Computed values

Compound  Space group  measured  Functional  Mean atomic volume [Å³ per atom]
orthorhombic K3SbS4  -  volume 29.12 Å³/atom (diffraction)  r²SCAN+rVV10  28.4
Ag2InBSe4  I-4  -  r²SCANh  23.4
SrAlGeH  P3m1  -  DFT-r2SCAN  19.4
KSbS2  P2_1/c  -  r²SCAN+rVV10  27.8